At the Boltzmann equation in r2SCAN level, CaGeN [No. 129] shows a Wigner coherence term as a fraction of the total lattice thermal conductivity at room temperature (r2SCAN, Boltzmann transport) of 2.52 % and a r2SCAN average phonon linewidth-to-frequency ratio at room temperature of 1.7 %.

According to DFT (PBEsol), Zr₃Ge₂ [No. 127] has an intrinsic (phonon-limited) resistivity along the easy transport direction at room temperature of 29.87 uOhm cm, a maximum-to-minimum directional resistivity ratio of 1.21, a phonon-limited electrical resistivity at 77 K from the Ziman formula of 4.83 uOhm cm, a temperature coefficient of resistivity (TCR) due to electron-phonon scattering at room temperature of 0.367 % per K, a τ_Drude(300 K) of 11.5 fs and a PBEsol plasma energy of 3.55 eV.

According to DFT (r2SCAN), a (211) slab of TiMoTc₂ [No. 225] has a γ_surf of 3.21 J m⁻².

At the DFT (r2SCAN) level, Ti₂VPd [No. 225] shows an rms electron velocity at the Fermi level of 2.66 10⁵ m/s, a plasma frequency for light polarized along a of 3.32 eV, a plasma energy along the b direction of 3.32 eV and a c-axis plasma frequency of 3.32 eV.

When Sb2Te2Se (R-3m) is measured, the band gap is 0.34 eV (296 K, optical transmission). At the QSGW level, tetradymite-type Sb₂Te₂Se [No. 166] shows a smallest direct gap from quasiparticle self-consistent GW of 0.44 eV.

Experimentally, PoO2 (Fm-3m) has a formation enthalpy of -60 kcal/mol (298 K). At the DFT (r2SCAN) level, PoO₂ [No. 225] shows an enthalpy of formation of -1.02 eV atom⁻¹.

Experiment gives NbO2 (I41/a) a volume of 11.71 Å³/atom (diffraction). At the hybrid DFT (HSE06) level, α-NbO2 [I41/a] shows a volume per atom of 11.6 Å3/atom.

At the DD-r2SCANH with spin-orbit coupling level, Cd₄TeS₃ [No. 215] shows a DD-r²SCANH direct–fundamental gap difference E_g,dir − E_g of 0.00 eV.

According to DFT (r2SCAN), a (0001) slab of ScAuSi [No. 187] has a γ_surf of 1.40 J m⁻².

At the r2SCAN+rVV10 level, HoSnBi [No. 63] shows a principal plasma energy ratio ħω_p,mid/ħω_p,max of 0.99, a solar absorption efficiency of a flat surface of 37 %, a visible light transmittance of a film 200 nm thick of 0.00 %, a negative of the ratio of the real to the imaginary part of the permittivity at 555 nm of 0.02, a power reflection coefficient at 555 nm of 53 % and a polarization-dependent reflectance difference (555 nm) of 3 points.

According to r2SCAN+U, Cs3VF8 [P63mc] has a high-frequency dielectric constant of 2.50, a lowest zone-center optical phonon frequency of 15 cm^-1, a top of the phonon spectrum at Γ with the LO–TO correction applied of 628 cm^-1 and a mean polar phonon frequency of 93 cm^-1.

At the AMSET without the carriers' screening of phonons (r2SCAN's bands fitted to HSE06's, with spin-orbit coupling) level, Al₂BiP [No. 122] shows an n-type carrier mobility at 900 K computed with AMSET of 78 cm² V⁻¹ s⁻¹, an n-type PF_max at 900 K calculated with AMSET of 40.1 μW/(cm K²), a S (AMSET, n_e = 10¹⁹ cm⁻³, T = 900 K) of -401 μV K⁻¹, a peak n-type ZT at 900 K with an assumed lattice thermal conductivity of 1.58, a μ_e (AMSET, 900 K, second-best axis) of 96 cm² V⁻¹ s⁻¹ and an intrinsic electron–polar-phonon scattering rate at 900 K of 50.1 per ps.

At the DFT (r2SCAN) level, Mo12Co17 [R3m] (remark: the magnetic order is undecided) shows a maximum on-site magnetic moment of 2.15 Bohr magnetons, a saturation magnetisation μ_0M_s of 0.62 T, an absolute DOS spin polarization at E_F of 46 % and an energy of the lowest non-ferromagnetic order relative to the ferromagnetic state of -11 meV per magnetic atom.

According to r2SCAN+rVV10, a (101̄1) slab of AuBi₃ [No. 166] has a γ_surf of 0.64 J m⁻².

According to Boltzmann equation in the hybrid HSE06, Gd₂ZrO₅ [No. 63] (temperature: 300) has a mean frequency-normalised phonon linewidth at room temperature from HSE06 Boltzmann transport of 2.02 % and an off-diagonal share of the lattice thermal conductivity at room temperature in an HSE06 BTE calculation of 3.52 %.

At the r2SCAN+rVV10 level, PrSbTe [No. 129] (remark: 4f moments left out) shows a net spin moment of 0.00 Bohr magnetons per atom.

According to r2SCAN, from the Fermi surface, Ti4C3N [R-3m] has an average plasma frequency of 4.48 eV.

According to DFT (r2SCAN), Fe₁₀GaB₃ [No. 225] has a density ρ of 7.31 g/cc, an energy above the lowest-energy combination of other phases of 103 meV per atom, a cohesive energy of 4.95 eV atom⁻¹ and a total DOS at the Fermi energy of 0.41 per eV per atom.

At the r2SCAN+U level, Mn2In2O7 [Fd-3m] shows a density ρ of 6.50 g/cc and an energy above the lowest-energy combination of other phases of -26 meV per atom.

At the Boltzmann equation in r2SCAN+U level, Cu2NiSiO5 [C2/c] (temperature: 300, grain: 20) (remark: without scattering by spins) shows a directionally averaged κ_L at room temperature (BTE, r2SCAN+U) of 2.65 W/(m K), a lattice thermal conductivity along the least conductive direction at room temperature (BTE, r2SCAN+U) of 1.87 W/(m K), a κ_L,max/κ_L,min at room temperature from the r²SCAN+U phonon BTE of 2.04 and a κ_l,avg at room temperature and grain size d = 20 nm from r²SCAN+U of 1.69 W/(m K).

According to DFT (r2SCAN), Zr₄NiZn [No. 123] has a calculated E_gap of 0.00 eV.

According to r2SCAN+rVV10, HgSiSb₂ [No. 122] has an enthalpy of formation of 0.13 eV atom⁻¹.

According to DFT (r2SCAN), Ti₂PbC MAX phase has an enthalpy of formation of -0.68 eV atom⁻¹.

According to Eliashberg theory (on r2SCAN's linear response, with PBEsol's spin-orbit correction), TaRu₂Be [No. 225] has a Sommerfeld constant from r2SCAN with any spin-orbit coupling correction included of 12.59 mJ/(mol K²), a superconducting transition temperature from anisotropic Eliashberg theory in r2SCAN, including any correction for spin-orbit coupling of 2.6 K, a r2SCAN electron-phonon coupling constant λ including any spin-orbit correction of 0.54, a r2SCAN superconducting transition temperature from isotropic Eliashberg theory including any spin-orbit correction of 2.0 K, a defect-free London length λ_L calculated with r2SCAN, including the spin-orbit correction if any of 48 nm and an intrinsic coherence length ξ_0 (r²SCAN, SOC-corrected where applicable) of 175 nm.

According to DFT (r2SCAN), Y₃Ti₂N₄ [No. 164] has a hyperbolic bandwidth of 0.00 eV, a chroma C* of 28, a lightness index L* of 74, an a* (redness/greenness) of 8, a b* component in CIE L*a*b* color space of 27 and a minimum plasma energy over polarizations of 1.85 eV.

As measured, MgSiO3 (Pbca) has a band gap of 8.8 eV (enstatite, 300 K, normal-incidence specular reflectance). According to hybrid DFT (HSE06), MgSiO3 [Pbca] has a calculated E_gap of 6.77 eV.

According to r2SCAN+rVV10, La2GeCl2 [R-3m] has a net spin moment of 0.00 Bohr magnetons per atom.

At the Boltzmann equation in r2SCAN+U level, Na₄CuO₃ [No. 9] shows a κ_C/(κ_P + κ_C) at room temperature (r2SCAN+U phonon BTE) of 50.12 % and a mean phonon Γ/ω at room temperature (r2SCAN+U BTE) of 7.25 %.

At the DFT (r2SCAN) level, the (10-12) surface of CaHf3N4 [P63/mmc] shows a γ_surf of 1.81 J m⁻².

According to DFT (r2SCAN), Y5P4Se [Immm] has a volume per atom of 23.1 Å3/atom.

At the r2SCAN+U level, CrVO₄ [No. 12] shows a phonon mean free path at 50% cumulative lattice thermal conductivity at room temperature (BTE, r2SCAN+U) of 22.2 nm and a Γ_4ph/Γ_total of heat-carrying phonons at room temperature (r2SCAN+U, BTE) of 10.3 %.

According to DFT (r2SCAN), a (010) slab of Ca₂NdTaO₆ [No. 7] (remark: 4f levels left out) has an ionization potential (IP) of 5.86 eV.